Calculations on SiPCl (Ima2) with DFT (LDA) yield a hole mass (harmonic mean over directions) of 1.015 m_e.
Calculations on TiC (Fm-3m, cubic) (constrained to the HfC lattice) with PET-OMat-S (machine-learned potential) yield a bulk modulus of 94 GPa. Experimentally, unstrained TiC (NaCl structure, Fm-3m) has a bulk modulus of 242 GPa (from elastic constants).
With PBE+U, we obtain for HfVO4 (Cmmm, orthorhombic) (+1.6% uniaxial strain parallel to [100]) a magnetic moment of 0.17 μB/atom.
With rVV10, we obtain for ordered PbS0.5Se0.5 (P4/nmm, tetragonal) ([100], [001] shear strain component = +2.25%) (remark: without LO-TO splitting) a highest zone-center phonon of 178 cm-1.
Calculations on Hg3Se2Te (P-3m1) with PET-OMat-S (machine-learned potential) yield a formation energy of -0.02 eV/atom.
Calculations on La2CoO4 (I4/mmm, tetragonal) with r²SCAN+rVV10 yield a magnetic moment of 0.32 μB/atom.
With MACE-MPA-0 (machine-learned potential), we obtain for Ru2Co5Ge2Si2 (P3m1, trigonal) a volume of 12.8 Å³/atom.
With rev-vdW-DF2, we obtain for Mn5FeSn2 (Amm2, orthorhombic) (biaxial ε∥ = +1.2%, (010) plane) a density of states within about 0.2 eV of the Fermi level of 0.906 states/eV per atom, a spin polarisation near the Fermi level of 8.79 % and a largest spin moment on one atom of 1.773 μB.
With HSE06@PBE, we obtain for AlBN2 (P-4m2, tetragonal) (biaxial ε∥ = -1%, (100) plane) a computed smallest direct gap of 4.332 eV.
With HSE06@PBE, we obtain for Ba2ZrSnO6 (P4/mmm, tetragonal) ((110) biaxial strain, ε∥ = +3.6%, ε⊥ = 0) a computed band gap of 4.35 eV. Experimentally, unstrained BaZr0.5Sn0.5O3 (alloy, Pm-3m) has a band gap of 4.2 eV (UV-vis diffuse reflectance at room temperature).
Calculations on ordered W0.125Mo0.875N (Cm, monoclinic) (biaxial ε∥ = -1.5%, (010) plane) with SevenNet-0 (machine-learned potential) yield an energy relative to the unstrained cell of 7.390 meV/atom and a mean in-plane stress, positive in tension of -6.436 GPa.
With PET-MAD-S 1.6+D3(BJ) (machine-learned potential), we obtain for In5Ga3Se6S2 (P3m1, trigonal) (remark: without LO-TO splitting) a highest zone-center phonon of 294 cm-1.
With DFT-PBEsol, we obtain for Ga2AlN3 (P63mc, hexagonal) (remark: doubtful) a birefringence (extraordinary less ordinary index) of 0.035.
With DFT-r2SCAN, we obtain for Zn5S4Te (R3m) (remark: doubtful: it includes the strain energy of another functional's geometry) a formation energy of -0.84 eV/atom.
Calculations on MgCdZn2O4 (P3m1) (-1% uniaxial strain along [11-20]) with DFT-PBE yield a mean transverse strain of 0.335 %.
Calculations on ScBiAl2O6 (R32, rhombohedral) with DFT-PBEsol yield an electron effective mass of 0.47 m_e.